{"formula": "Hg₃Mg₂Zn₂Se₇", "sg": "#1", "xc": "PBEsol", "bulk modulus B0 [GPa]": 53}
{"formula": "InAlP₂", "sg": "#115", "case": "P = 0.5 GPa", "xc": "r2SCAN+D3(BJ)", "atomic volume [Å3/atom]": 22.5}
{"formula": "BaAg2O2", "sg": "I41/amd", "xc": "MACE-MPA-0 (machine-learned potential)", "atomic volume [Å3/atom]": 19.7}
{"formula": "Ge₂Sn₂S₃Te", "sg": "#38", "xc": "rVV10", "atomic volume [Å3/atom]": 25.7}
{"formula": "hexagonal-diamond Ge", "case": "uniaxially strained by -1% along [1-100]", "xc": "Tersoff (force field)", "remark": "without LO-TO splitting", "highest phonon wavenumber at q = 0 (without LO–TO splitting) [cm^-1]": 336, "experimental value": "unstrained Ge (4-layer polytype, P63/mmc): highest zone-centre phonon = 299 cm⁻¹ (powder, Raman)"}
{"formula": "SrCa₂F₆", "sg": "#162", "case": "+1.6% biaxial strain in (0001), no Poisson relaxation", "xc": "HSE06", "lowest ω_opt(Γ) (< 0 if imaginary) [cm^-1]": 94.15}
{"formula": "Cs₂K₂ZnBi₂", "sg": "#166", "xc": "PBEsol", "remark": "doubtful", "total (electronic + ionic) dielectric constant": 9.6}
{"formula": "LuNbO₄", "sg": "#216", "xc": "PBEsol+D3(BJ)-ATM", "atomic volume [Å3/atom]": 30.4}
{"formula": "In₅GaN₆", "sg": "#157", "xc": "r2SCAN", "a-axis lattice constant [Å]": 6.038, "cell length c [Å]": 5.626, "density [g/cm^3]": 6.805, "mean nearest-neighbour distance [Å]": 2.070}
{"formula": "SrCuGe", "sg": "#194", "case": "ε_biax = +1.6% in the (11-20) plane", "xc": "PBEsol", "lowest ω_opt(Γ) (< 0 if imaginary) [cm^-1]": 64.42}
{"formula": "Hg5S3Te2", "sg": "I-4m2", "xc": "PBEsol", "shear modulus (VRH average) [GPa]": 14.14, "E_VRH [GPa]": 38.87, "elastic stiffness c11 [GPa]": 79.10, "elastic stiffness c12 [GPa]": 32.91, "elastic stiffness c13 [GPa]": 45.75, "elastic stiffness c33 [GPa]": 58.76}
{"formula": "Ca₂VAsO₇", "sg": "#8", "xc": "HSE06+BSE", "binding energy Eb of the lowest-energy direct exciton [eV]": 2.538, "first bright exciton energy EX [eV]": 3.456, "refractive index n at 589 nm with electron-hole interaction": 1.873}